| compound | symmetry | case | experimental value | theory | remark | highest zone-center phonon [cm⁻¹] |
|---|---|---|---|---|---|---|
| tetragonal CsO2 | I4/mmm | biaxially strained by +1% in the (001) plane | unstrained CsO2 (I4/mmm): highest zone-centre phonon = 1134 cm⁻¹ (powder, 295 K, Raman) | r2SCAN | without LO-TO splitting | 1208 |
| 4H-SiC | P63mc | +3.6% biaxial strain in the (0001) plane, other dimensions held | unstrained SiC (3-layer polytype, F-43m): highest zone-centre phonon = 795 cm⁻¹ (Raman) | PBE | without LO-TO splitting | 859 |